Calculated properties

crystal  symmetry  system  functional  theoretical largest spacing between adjacent energy levels near the Fermi level [eV]  theoretical highest occupied to lowest unoccupied eigenvalue gap [eV]  measured
monoclinic ZrO2  -  neutral native Zr interstitial, 24-atom simulation cell  HSE06@PBE  3.635  1.622  undoped ZrO2 (P21/c): band gap 5.5 eV
BaSrF2I2  Imma  neutral Ba-on-Sr antisite, 24-atom cell  HSE06@PBE  5.250  5.250  -